formula, symmetry, experiment, theory, result
LiCuBr2, I-42d, -, r2SCAN shifted to the HSE06 gap, refractive index at 589 nm (across c) 1.87; refractive index at 589 nm (along c) 1.89
IrPdSr₂O₆, "C2/m, no. 12", -, r2SCAN shifted to the HSE06 gap, refractive index at 589 nm (at 9° from c) 2.90; refractive index at 589 nm (nearly perpendicular to the bc plane) 2.72; refractive index at 589 nm (along b) 4.37
SnPuCl₅, "P2₁/m, no. 11", -, r2SCAN+rVV10 shifted to the HSE06 gap, refractive index at 589 nm (at 32° from a) 1.92; refractive index at 589 nm (at 31° from c) 1.99; refractive index at 589 nm (along b) 2.01
Cu₃KS₂, "C2/m, no. 12", -, r2SCAN shifted to the HSE06 gap, refractive index at 589 nm (perpendicular to the ab plane) 2.80; refractive index at 589 nm (along a) 3.00; refractive index at 589 nm (along b) 3.17
Ba3Lu2O5F2, I4/mmm, -, r2SCAN shifted to the HSE06 gap, refractive index at 589 nm (across c) 1.86; refractive index at 589 nm (along c) 1.85
Cu2HgSiTe3Se, Cm, -, r2SCAN+rVV10 shifted to the HSE06 gap, refractive index at 589 nm (at 15° from a) 3.67; refractive index at 589 nm (along b) 3.95; refractive index at 589 nm (at 21° from c) 3.98
Ba2SiO4, P21/m, "Ba2SiO4 (Pnma): refractive index = 1.83 (at 589 nm, greatest principal value, immersion)", r2SCAN shifted to the HSE06 gap, refractive index at 589 nm (along b) 1.75; refractive index at 589 nm (at 52° from c) 1.75; refractive index at 589 nm (at 37° from a) 1.77
SiN₂H₆F₄, "P2₁/c, no. 14", -, r2SCAN+rVV10 shifted to the HSE06 gap, refractive index at 589 nm (at 36° from c) 1.41; refractive index at 589 nm (at 29° from a) 1.43; refractive index at 589 nm (along b) 1.43